Ni2CuGa (P4/mmm), on the lattice of Pt2CuGa
functional: LDA (VWN)
density of states within about 0.2 eV of the Fermi level: 0.364 states/eV per atom
largest spin moment on one atom: 0.000 μB

CuAu-ordered GaAlN2 (P-4m2), at 3 GPa
functional: PET-OMat-S (machine-learned potential)
mean lattice thermal conductivity at 300 K: 138.9 W/(m K)
lattice thermal conductivity across the c axis at 300 K: 154.7 W/(m K)
lattice thermal conductivity along the c axis at 300 K: 107.3 W/(m K)
mean lattice thermal conductivity at 300 K with a single isotope of each element: 149.2 W/(m K)

tin silicide (Sn3Si) (P-4m2, #115)
functional: DFT (r2SCAN)
highest zone-centre vibration of the computed cell: 321.8 cm⁻¹
energy of mixing from Si and Sn in the Fd-3m structure: 110.9 meV/atom

wurtzite BeO (P63mc), -1.5% uniaxial strain along [0001]
functional: PET-OMAD-S (machine-learned potential)
energy relative to the unstrained cell: 2.202 meV/atom
uniaxial stress, positive in tension: -6.777 GPa

vanadium molybdenum niobium sulfide (VMoNbS6) (Cm, #8), biaxial ε∥ = -1%, (001) plane
functional: r²SCAN+D3(BJ)
longest distance from Nb to its first shell of neighbours: 2.445 Å
strain normal to the (001) plane: 0.397 %

lead cadmium telluride (PbCd5Te6) (R3, #146)
functional: DFT (r2SCAN)
volume: 37.1 Å³ per atom

ZrNbN2 (Pmma)
functional: hybrid DFT (HSE06)
remark: doubtful: it includes the strain energy of another functional's geometry
formation energy: -1.47 eV per atom

BaZn2Pb3S6 (C2/m)
functional: DFT (PBEsol)
remark: doubtful
hole mass (harmonic mean over directions): 0.382 m_e

GaAl2NP2 (P3m1), -0.5% biaxial strain in the (0001) plane
functional: DFT (PBEsol)
lowest optical phonon at the zone centre (negative if imaginary): 79.30 cm⁻¹

radium cadmium antimonide (RaCd2Sb2) (P-3m1, #164), at 4 GPa
functional: hybrid DFT (HSE06)
remark: without LO-TO splitting
highest zone-center phonon frequency: 153 cm⁻¹

A15 AuV3, biaxially strained by +2.4% in the (001) plane, cell otherwise fixed
functional: r²SCAN+SOC
energy relative to the unstrained cell: 24.05 meV/atom
mean in-plane stress, positive in tension: 10.67 GPa

intermetallic La2NiAg (P4/mmm, #123)
functional: WC
theoretical band gap: 0.00 eV

intermetallic CaZn2Ag2 (I4/mmm, #139)
functional: DFT (PBEsol)
bulk modulus: 68 GPa

Rb2Na2SSe (P4mm, #99)
functional: DFT (r2SCAN)
volume: 32.6 Å³ per atom

W3MoS3Se5 (P3m1), at 4.5 GPa
functional: PET-MAD-S 1.6+D3(BJ) (machine-learned potential)
volume: 18.1 Å³ per atom

TiNi2In (Fm-3m)
functional: hybrid DFT (HSE06)
volume: 13.9 Å³ per atom

magnesium mercury zinc telluride (MgHgZn2Te4) (I-42m, #121)
functional: DFT (PBEsol)
remark: without LO-TO splitting
highest zone-center phonon frequency: 268 cm⁻¹

LaIrPt (P-6m2), on the lattice of LaIrNi
functional: DFT (r2SCAN)
resistivity times mean free path, ρλ (in the basal plane): 39.17 10⁻¹⁶ Ω m²
resistivity times mean free path, ρλ (along c): 63.24 10⁻¹⁶ Ω m²

CsKH2S2 (Pm), -1% biaxial strain in the (100) plane
functional: DFT (r2SCAN)
lattice constant a: 4.602 Å
lattice constant b: 5.288 Å
lattice constant c: 6.938 Å
density: 2.398 g/cm³
mean distance to the nearest neighbour: 1.909 Å
shortest distance from S to its first shell of neighbours: 1.344 Å

frohbergite (FeTe2), at 3 GPa
functional: DFT (PBEsol)
density of states within about 0.2 eV of the Fermi level: 0.119 states/eV per atom
shear modulus (Hill average): 86.59 GPa
Young's modulus (Hill average): 211.2 GPa
Poisson's ratio (Hill average): 0.220
longitudinal speed of sound in a polycrystal: 5.272 km/s
transverse speed of sound in a polycrystal: 3.160 km/s

intermetallic MgLaNi2Zn2 (P-3m1, #164)
functional: SevenNet-0 (machine-learned potential)
shear modulus (Hill average): 18.74 GPa
Young's modulus (Hill average): 51.82 GPa
elastic constant C11: 99.93 GPa
elastic constant C12: 57.97 GPa
elastic constant C13: 61.13 GPa
elastic constant C33: 103.6 GPa

Ga2In3P2As3 (R3m, #160)
functional: WC
theoretical band gap: 0.00 eV

Zr2NbIr2 (Immm), on the lattice of Zr2NbCo2
functional: DFT (r2SCAN)
lowest optical phonon at the zone centre (negative if imaginary): 44.50 cm⁻¹

Al3Ti6CN2 (C2/m, #12), constrained to the Hf6Al3CN2 lattice
functional: DFT (r2SCAN)
mean distance to the nearest neighbour: 2.385 Å
mean distance from the Ti site to its 3 nearest neighbours: 2.155 Å

Rh (P63/mmc, #194), biaxial ε∥ = -1%, (0001) plane
functional: DFT (PBEsol)
volume: 13.3 Å³ per atom
experiment: unstrained Rh (Fm-3m): volume 13.75 Å³/atom (diffraction)

lithium hafnium iridium germanide (LiHfIrGe) (F-43m, #216)
functional: DD-r²SCANH
theoretical band gap: 1.81 eV

intermetallic MgLaZn2Cd (I-4m2, #119)
functional: DFT (r2SCAN)
density: 6.022 g/cm³
mean distance to the nearest neighbour: 2.768 Å
lattice constant a: 4.336 Å
lattice constant c: 11.92 Å
mean distance from the Cd site to its 4 nearest neighbours: 2.777 Å

Ga7PAs6 (R3m, #160)
functional: DFT-LDA
remark: doubtful: it includes the strain energy of another functional's geometry
formation energy: -0.32 eV per atom

SnCdNa2SeS3 (P1, #1)
functional: DFT (r2SCAN)
mean distance from Se to its 4 nearest neighbours: 2.744 Å

sodium lithium thallium iodide (Na2LiTlI4) (Cmmm, #65)
functional: DFT (PBEsol)
lowest optical phonon at the zone centre (negative if imaginary): 31.41 cm⁻¹
mean electronic relative permittivity: 4.435
long-wavelength refractive index (mean over directions): 2.106

intermetallic Hf2PtAl3 (Cmmm, #65)
functional: hybrid DFT (HSE06)
remark: without LO-TO splitting
highest zone-center phonon frequency: 317 cm⁻¹

tin oxide (SnO2) (P21, #4)
functional: PET-OMAD-S (machine-learned potential)
volume: 21.6 Å³ per atom
experiment: SnO2 (P42/mnm): volume 11.91 Å³/atom (diffraction)